Simulation summary

Compound, Space group, Method, Remark, Result, lab value
NdBiAl2O6, Imm2, hybrid DFT (HSE06), 4f levels left out, calculated direct band gap 4.47 eV, -
ZnBeTe2, No. 122, hybrid DFT (HSE06), -, calculated direct band gap 2.83 eV, -
Li3BiO4, No. 31, hybrid DFT (HSE06), -, calculated direct band gap 2.96 eV, -
KAg2AsO4, No. 121, hybrid DFT (HSE06), -, calculated direct band gap 2.77 eV, -
Na2CdSnS4, No. 82, hybrid DFT (HSE06), -, calculated direct band gap 2.97 eV, -
La6MoO12, R-3, hybrid DFT (HSE06), -, calculated direct band gap 3.74 eV; calculated band gap in the presence of spin-orbit coupling 3.69 eV, -
Mg3CdO4, Cm, hybrid DFT (HSE06), -, calculated direct band gap 3.39 eV, -
AgAlTeS, No. 24, hybrid DFT (HSE06), -, calculated direct band gap 2.14 eV; calculated band gap in the presence of spin-orbit coupling 1.97 eV; theoretical density 4.72 g/cm3; energy relative to competing phases 47 meV per atom, -
α-copper gallium oxide, -, hybrid DFT (HSE06), -, calculated direct band gap 3.82 eV, "CuGaO2 (Pna21): band gap 1.47 eV (powder, diffuse reflectance absorption edge)"
Al2CS, No. 122, DFT (r2SCAN), -, calculated direct band gap 2.07 eV, -
CuAlGeS4, No. 82, hybrid DFT (HSE06), -, calculated direct band gap 3.19 eV, -
BiAsTe3, No. 11, hybrid DFT (HSE06), -, calculated direct band gap 1.13 eV, -